| compound | symmetry | case | experiment | method | remark | result |
|---|---|---|---|---|---|---|
| orthorhombic Ti2N2O | Cmc2_1, No. 36 | - | - | MACE-MPA-0+D3(BJ) (machine-learned potential) | - | heat of formation -1.86 eV atom⁻¹ |
| PtCu | - | (11-20)-oriented film, ~10 Å thick ({110} of the parent cubic lattice), outermost Cu replaced by Ni | - | PBE | - | N(E) within ~0.2 eV of EF 0.903 states/eV per atom; spin polarisation in the vicinity of the Fermi level -43.18 %; largest single-site spin moment (m_max) 0.823 μB |
| BSbO4 | I-4 | neutral B vacancy, 24-atom cell | - | r2SCAN | doubtful: two programs disagree under PBEsol | net spin magnetic moment per cell 3 μB; largest single-site spin moment (m_max) 0.557 μB |
| monoclinic Pd3PtGe4 | Pm, No. 6 | - | - | SevenNet-l3i5 (machine-learned potential) | - | atomic volume 16.8 A^3/atom |
| monoclinic nickel phosphorus trisulfide | C2/m, No. 12 | nanosheet, 2 monolayers | - | LDA | not the ground state; doubtful | work function 5.19 eV |
| stishovite (silica) | P4_2/mnm, No. 136 | (100)-oriented surface, film 8.4 angstroms in thickness | bulk SiO2 (P42/mnm): optical gap = 8.75 eV (single crystal, 290 K, optical absorption threshold) | PBEsol+D3(BJ) | - | calculated VBM–CBM gap 4.71 eV |
| rhombohedral Ti2Te2P | R-3m, No. 166 | nanosheet, layer number N = 1 | - | PBE+D3(BJ) | - | work function 4.86 eV |
| hexagonal NbVN2 | P-6m2, No. 187 | - | - | PW91 | doubtful: it includes the strain energy of another functional's geometry | heat of formation -1.16 eV atom⁻¹ |
| (100)-oriented orthorhombic TiCuAl2 surface | Pmn2_1, No. 31 | film 6.2 angstroms in thickness | - | PBE | - | N(E) within ~0.2 eV of EF 0.667 states/eV per atom |
| trigonal ZrSiC2 | P3m1, No. 156 | - | - | r2SCAN | - | calculated maximum gap around the Fermi energy 1.015 eV; calculated HOMO-LUMO gap 1.015 eV |
| (010)-oriented orthorhombic ordered Al0.5In0.25Ga0.25Te0.75Se0.25 surface | Immm, No. 71 | film 5.8 angstroms in thickness | - | PET-OMat-S (machine-learned potential) | - | surface energy per unit area 0.08 J/m2 |
| trigonal zinc silicon nitride | P3m1, No. 156 | neutral N-site vacancy (next to 3 Si and 1 Zn), calculated in a cell of 36 atoms | - | LDA | doubtful | net spin magnetic moment per cell 0.102 μB; largest single-site spin moment (m_max) 0.009 μB |